First-principles data

Mg3Hf4Co4Cu3Sb7 [No. 146], (10-10)-oriented surface, no spin by DFT-r2SCAN (remark: may be polar) => E_surf 1.52 J/m²
Cs2LiMgAsSe [No. 12] by DFT-HSE06 => calculated bandgap energy 2.26 eV
lithium magnesium zirconium nitride Li4MgZr3N6 [No. 156] by DFT-HSE06 => calculated bandgap energy 0.35 eV
Ca3Hf5C5O3 [No. 129] by DFT-r2SCAN => total magnetic moment per atom 0.00 μB per atom
thallium titanium sulfide Tl4TiS4 [No. 215] by r2SCAN+rVV10 => theoretical density 6.52 g/cc, ΔE vs. competing phases 88 meV/atom, cohesive energy per atom 3.70 eV per atom
Hg11TcTe4S8 [P1] by r2SCAN+rVV10 => modulus of rigidity (G) 12 GPa, elastic modulus 34 GPa
Cs12Ag6Bi5AuCl36 [No. 12] by r2SCAN, over all directions => conduction-band effective mass 8.26 m_0
LaCuSb2 [P4/nmm] by r2SCAN+rVV10 => total magnetic moment per atom 0.00 μB per atom
calcium gold tantalum oxide Ca8AuTa15O48 [No. 1], (100)-oriented surface by DFT-r2SCAN (remark: may be polar) => E_surf 1.24 J/m²
barium tantalum oxide Ba4Ta6O19 [No. 197] by DFT-HSE06 => calculated bandgap energy 3.40 eV
KLiCuPO4 [No. 145] by an optimally tuned hybrid (PBE-based) => tuned fraction of short-range exact exchange 37.2 %, Wannier function spread (tuning orbital) 2.01 Å²
Al23VTe12S24 [No. 1] by DFT-r2SCAN => ΔHf -1.02 eV per atom
thallium tungsten oxide Tl2W2O7 [No. 2] by r2SCAN+U+rVV10 => ΔHf -1.91 eV per atom
magnesium cadmium nitride Mg2CdN2 [No. 164], (01-11)-oriented surface by r2SCAN+rVV10 => E_surf 0.88 J/m²
AgAu2Sc6Ga3O15 [Cmc21] by DFT-r2SCAN => average volume per atom 12.3 Å³/atom
SrLa2Cu2O7 [I4/mmm] by DFT-HSE06 => calculated bandgap energy 1.58 eV
lithium holmium yttrium telluride Li2HoYTe4 [No. 10], (10-1)-oriented surface by DFT-r2SCAN => E_surf 0.44 J/m²
niobium oxide Nb9O [No. 164], (21-30)-oriented surface by DFT-r2SCAN => E_surf 2.25 J/m²
CuZn2GaS4 [I-42m] by DFT-r2SCAN => average volume per atom 19.1 Å³/atom; vs experiment: volume 19.03 Å³/atom (299 K, diffraction)
magnesium zirconium nitride Mg3Zr4N7 [No. 139] by DFT-r2SCAN => calculated bandgap energy 0.00 eV
Sc4GeS2 [No. 63], (130)-oriented surface by DFT-r2SCAN => E_surf 0.91 J/m²
lithium silver fluoride LiAgF4 [No. 36], (110)-oriented surface by r2SCAN+rVV10 => ionisation potential from a semi-local functional 9.09 eV, electron affinity (semilocal DFT) 7.17 eV
cadmium indium tin oxide Cd5In2Sn5O18 [No. 11] by DFT-HSE06 => calculated bandgap energy 2.25 eV
Cs2PbC14Bi6 [P-6] by r2SCAN+rVV10 => total magnetic moment per atom 0.00 μB per atom